Calculations on Al6Cu3Ni2Co [Pm, no. 6] (+3% isotropic strain within the (001) plane) with r2SCAN yield a computed band gap of 0.00 eV.
Calculations on Hf3Pd2Al3 [P-62m] (-3% uniaxial strain along [1-100]) with HSE12s yield a computed band gap of 0.00 eV.
In experiments on Ca3GeO (Imma), the optical gap is 0.8 eV (from a Tauc plot for a direct gap, at room temperature, by diffuse reflectance, on a pressed powder). With LDA, we obtain for cubic antiperovskite Ca3GeO [Pm-3m, no. 221] (+1% isotropic strain within the (001) plane) a computed band gap of 0.00 eV.
With PBEsol, we obtain for HgSnSTe [P4/mmm] (on the lattice of PbSnSTe) a computed band gap of 0.00 eV.
With B3PW91, we obtain for BiSbTe [Pnma, no. 62] a computed band gap of 0.73 eV.
Calculations on TaRuCoCu [Pmmm] with HSE06 yield a computed band gap of 0.00 eV.
Calculations on Al8N4AsP3 [Cm] (+0.75% uniaxial strain along [010]) with r2SCAN yield a computed band gap of 0.46 eV.
Calculations on HgBaKSb [P-43m, no. 215] with r2SCAN yield a computed band gap of 1.08 eV.
Calculations on LaBaN [P4/nmm, no. 129] with PBEsol yield a computed band gap of 0.00 eV.
With GLLB-SC, we obtain for thoreaulite (SnTa2O6) (-1.5% isotropic strain within the (010) plane) a computed band gap of 3.15 eV.
With HSE06, we obtain for BiSr2SbO6 [R-3, no. 148] (at 12 GPa) a computed band gap of 3.55 eV.
With HSE06, we obtain for PdPt2NiGe2 [P3m1] a computed band gap of 0.00 eV.
Calculations on Al8PtAgGd2Ge4 [C2/m, no. 12] with HSE06 yield a computed band gap of 0.00 eV.
Calculations on CuRu4 [Immm, no. 71] (ε_biax = +2.4% in the (001) plane, all other strains zero) with r2SCAN yield a computed band gap of 0.00 eV.
With AM05, we obtain for In2V3TiGe2 [P3m1, no. 156] a computed band gap of 0.00 eV.
Calculations on Mn3Pt4Ni4 [Immm] (-1.5% biaxial strain in the (001) plane) with r2SCAN (remark: not the ground state) yield a computed band gap of 0.00 eV.
Calculations on Al7InAs7P [Cm, no. 8] with HSE06 yield a computed band gap of 2.03 eV.
With HSE06, we obtain for Cm3CdO4 [R-3m, no. 166] (remark: doubtful) a computed band gap of 0.00 eV.
With GAM, we obtain for Nb4Sc [C2/m, no. 12] a computed band gap of 0.00 eV.
Calculations on Zr2S3Se [Fmm2, no. 42] (at 16 GPa) with vdW-DF-cx yield a computed band gap of 0.00 eV.
Calculations on Pb6CdSnSe8 [P2/m] (-0.5% uniaxial strain along [100]) with HSE06 yield a computed band gap of 0.46 eV.
With rVV10, we obtain for C8O4Se2 [Pnnm, no. 58] a computed band gap of 1.13 eV.
With HSE06+D3(BJ), we obtain for C3HClTe3 [P21/c] (at 2 GPa) a computed band gap of 1.18 eV.
Calculations on sodium chromium disulfide [P-3m1, no. 164] with HISS yield a computed band gap of 2.93 eV.
Calculations on Au3AsO6 [Cmmm, no. 65] with r2SCAN yield a computed band gap of 0.00 eV.
Calculations on CoMo2 [I4/mcm, no. 140] (-0.75% [110] uniaxial strain) with HSEsol yield a computed band gap of 0.00 eV.
Calculations on SnBa3O5 [P-43m, no. 215] (at the lattice parameters of Ba3GeO5) with evGW0@r²SCAN yield a computed band gap of 2.95 eV.
With PBEsol, we obtain for NiPdMn [C2/m, no. 12] (at 5 GPa) a computed band gap of 0.00 eV.
Calculations on MgGeF6 [P-31c] with r2SCAN yield a computed band gap of 6.92 eV.
Calculations on In3Al2Sb3As2 [Cm] (at 1 GPa) with vdW-DF-C09 yield a computed band gap of 0.16 eV.
Calculations on C6GeSi5 [P3m1, no. 156] with LDA yield a computed band gap of 0.00 eV.
Calculations on WCr4C4N [R-3m, no. 166] with r2SCAN yield a computed band gap of 0.00 eV.